Crystal & Space group & Functional & Remark & Result & expt. \\
\hline
Er3CrS6 & Pnnm & HSE06 & 4f levels left out & computed minimum direct band gap 1.28 eV & - \\
monoclinic Rb$_3$TlPa$_2$Se$_6$ & C2/m & HSE06 & - & computed minimum direct band gap 2.17 eV & - \\
rhombohedral RhTe$_6$I$_3$ & R$\bar{3}$c & HSE06 & - & computed minimum direct band gap 1.43 eV; computed band gap with SOC 1.28 eV; computed spin-orbit-corrected direct band-gap energy 1.31 eV & - \\
orthorhombic Ba(NO$_3$)Cl & Pnma & HSE06 & - & computed minimum direct band gap 4.90 eV; computed band gap with SOC 4.89 eV & - \\
GaTe & C2/m & HSE06 & - & computed minimum direct band gap 1.48 eV; computed band gap with SOC 0.93 eV; computed spin-orbit-corrected direct band-gap energy 1.39 eV & GaTe (P63/mmc): smallest direct gap 1.45 eV (film, optical transmission); GaTe (layered, C2/m): band gap 1.8 eV (0 K) \\
hydroxylborite (Mg$_3$(BO$_3$)(OH)$_3$) & - & GW (G0W0@r²SCAN) & - & computed minimum direct band gap 7.09 eV; quasiparticle residue at the top of the valence band 0.81; Z(CBM) 0.87 & - \\
orthorhombic MgCoPdO$_4$ & Imma & HSE06 & - & computed minimum direct band gap 1.30 eV & - \\
rhombohedral Rb$_3$(CO$_3$)F & R$\bar{3}$c & GW (G0W0@r²SCAN) & - & computed minimum direct band gap 7.08 eV; quasiparticle residue at the top of the valence band 0.80; Z(CBM) 0.89; computed band gap with SOC 7.08 eV; computed spin-orbit-corrected direct band-gap energy 7.08 eV & - \\
cubic Ba$_2$PaWO$_6$ & Fm$\bar{3}$m & HSE06 & - & computed minimum direct band gap 1.63 eV & - \\
hexagonal K$_3$NaOs$_2$O$_9$ & P6$_3$/mmc & HSE06 & - & computed minimum direct band gap 0.58 eV & - \\
monoclinic IrBr$_3$ & C2/m & HSE06 & - & computed minimum direct band gap 2.84 eV; computed band gap with SOC 2.73 eV; computed spin-orbit-corrected direct band-gap energy 2.78 eV & - \\
monoclinic Na$_2$PbUCl$_8$ & P2/m & r²SCAN+U & - & computed minimum direct band gap 1.38 eV; computed band gap with SOC 1.42 eV & - \\
monoclinic Tl$_2$Y$_2$TiS$_6$ & C2/m & HSE06 & - & computed minimum direct band gap 1.67 eV; computed band gap with SOC 1.44 eV; computed spin-orbit-corrected direct band-gap energy 1.64 eV & - \\
orthorhombic MnSc$_3$N$_4$ & Cmmm & HSE06 & - & computed minimum direct band gap 1.18 eV & - \\
monoclinic FrCr$_5$S$_8$ & C2/m & HSE06 & - & computed minimum direct band gap 2.08 eV; computed band gap with SOC 2.07 eV & - \\
monoclinic La$_2$N$_2$Te & C2/c & HSE06 & - & computed minimum direct band gap 1.38 eV; computed band gap with SOC 1.27 eV; computed spin-orbit-corrected direct band-gap energy 1.37 eV & - \\
monoclinic Ca$_2$P$_2$O$_7$ & C2/m & r2SCAN & - & computed minimum direct band gap 6.22 eV & - \\
monoclinic CoP$_4$O$_{12}$ & P2$_1$ & HSE06 & - & computed minimum direct band gap 1.40 eV & - \\
tetragonal AgIn$_2$AsS$_2$ & I$\bar{4}$m2 & HSE06 & - & computed minimum direct band gap 0.80 eV; computed band gap with SOC 0.77 eV; computed spin-orbit-corrected direct band-gap energy 0.77 eV & - \\
rhombohedral FrGdTe$_2$ & R$\bar{3}$m & HSE06 & - & computed minimum direct band gap 2.02 eV; computed band gap with SOC 1.65 eV & - \\
AlCl3 (aluminum chloride) & C2/m & HSE06 & - & computed minimum direct band gap 6.67 eV; computed band gap with SOC 6.57 eV & - \\
Na2CrF4 & P21/c & HSE06 & - & computed minimum direct band gap 3.87 eV & - \\
C8H20I4N2O2Pb & C2/c & HSE06 & - & computed minimum direct band gap 2.49 eV; computed band gap with SOC 1.52 eV; computed spin-orbit-corrected direct band-gap energy 1.52 eV & - \\
tetragonal K$_2$CuP$_2$O$_7$ & P$\bar{4}$2$_1$m & HSE06 & - & computed minimum direct band gap 3.95 eV & - \\